First-principles data

At the PET-OMat-S (machine-learned potential) level, a neutral P vacancy (site 6 of 7) in Al6BP7 (R3m) (42-atom cell, from the pure elements) shows a formation energy E_f of 3.72 eV.
At the PET-MAD-S 1.6+D3(BJ) (machine-learned potential) level, rhombohedral strontium hexafluorotitanate (R-3m, rhombohedral) shows a lowest q = 0 optical phonon frequency ν_opt (minus sign if imaginary) of -69.45 1/cm.
According to GGA-PBEsol, trigonal ordered Sn0.5Si0.375Ge0.125 (P3m1, trigonal) has a formation energy per atom of 0.09 eV/atom.
According to GGA-PBEsol, the point defect Sb_{V} in A15 IrV3 (Pm-3n, cubic) (substitution level 1/24) has a density of states within about 0.4 eV of the Fermi energy of 0.837 states/eV per atom.
At the r²SCAN level, the cubic AlCuRh2 (1 1 0) surface (Fm-3m, cubic) (film thickness 6.3 Å) shows a mean NN distance of 2.508 Å, a vertical distance between the film's topmost and bottommost nuclei of 4.391 Å and a smallest interatomic separation of 2.473 Å.
According to MEAM (force field), rhombohedral Ni9W4 (R-3m, rhombohedral) (remark: doubtful: it relaxed to a cell whose proportions differ from the given one's by over 8%; without LO-TO splitting) has a highest phonon wavenumber at q = 0 (without LO–TO splitting) of 1611 1/cm.
At the DFT-LDA level, the point defect V_{In}^{0} (next to 3 As and 1 Sb) in monoclinic As4Ga3In4Sb3 (Cm, monoclinic) (supercell size: 42 atoms, reference: pure elements) (remark: doubtful: it includes the strain energy of another functional's geometry) shows a formation energy E_f of 1.77 eV.
According to r2SCAN+D3(BJ), Bi4STeSe4 (Cm) has an electron band mass of 0.18 m0.
According to r²SCAN, a (100) thin film of Ru2Si2Zr (approximately 8 Å thick, indexed in the unit cell of the ordered structure) has a calculated energy gap of 0.00 eV.
At the HSE level, a neutral Pt vacancy in Y7Pt2Se2 (Imm2) (33-atom cell, from the pure elements) (remark: doubtful: it includes the strain energy of another functional's geometry) shows a formation energy E_f of 3.90 eV.
According to GGA-PBEsol, cubic dimanganese arsenide (F-43m, cubic) (remark: doubtful) has a V/N of 13.6 Å^3/atom. Experiment gives Mn2As (P4/nmm) a volume of 14.86 Å³/atom (diffraction).
According to rev-vdW-DF2, Mg2Y3In (P-3m1) (remark: doubtful: it includes the strain energy of another functional's geometry) has a formation energy per atom of -0.28 eV/atom.
At the HSE level, monoclinic ordered Na0.75Li0.25HSe (P2, monoclinic) shows an electron band mass of 0.38 m0.
According to vdW-DF-cx, Sc6IrCo5 (Cmmm) (remark: doubtful: it includes the strain energy of another functional's geometry) has a formation energy per atom of -0.51 eV/atom.
At the HSE level, the point defect V_{Sb}^{0} in hexagonal CoHf3Sb2Zr3 (P-62m, hexagonal) (cell size N_atoms = 27) shows a density of states within about 0.4 eV of the Fermi energy of 0.652 states/eV per atom.
According to r²SCAN, the trigonal ordered Sr0.25Ca0.75Cu (11-20) surface (P3m1, trigonal) (film thickness 10.4 Å) has a calculated energy gap of 0.00 eV.
According to GGA-PBEsol, a neutral Cu-on-Ni antisite (next to 4 Co and 8 Ni) in CoNi6Cu (P4/mmm) (32-atom cell) has a density of states within about 0.4 eV of the Fermi energy of 1.249 states/eV per atom, a spin polarization around the Fermi energy of -61.06 %, a net spin magnetisation per cell of 20.02 μB and a max. atomic spin moment m_s of 1.754 μB.
At the HSE level, the (101) surface of Fe5Si (P4/mmm) (10.6 Å film) shows a calculated energy gap of 0.00 eV.
At the r²SCAN level, the (0 0 1) surface of low cristobalite (silicon dioxide) (film thickness 8.8 Å) shows an E_vac − E_VBM of 8.34 eV. Experiment gives SiO2 (amorphous) an ionisation energy of 9.4 eV.
At the GGA-PBEsol level, the orthorhombic GePdRuSi (1 0 0) surface (Pmn21, orthorhombic) (film thickness 9.4 Å) shows a calculated energy gap of 0.00 eV.
According to DFT-LDA, the orthorhombic Sn2YZn2 (0 0 1) surface (Cmcm, orthorhombic) (film thickness 8.6 Å) has a work function of 3.96 eV.
According to HSE06+D3, rhombohedral In2S2Se (R-3m, rhombohedral) has a calculated minimum direct band gap of 1.481 eV and a hole effective mass (harmonic mean over directions) of 0.858 m0.
At the GGA-PBEsol level, rhombohedral BaIn2Mg2Sr2 (R-3m, rhombohedral) shows a V/N of 34.4 Å^3/atom.
At the SevenNet-l3i5 (machine-learned potential) level, the point defect V_{Cs}^{0} in tetragonal CsCu4S3 (P4/mmm, tetragonal) (supercell size: 32 atoms, reference: pure elements) shows a formation energy E_f of 2.19 eV.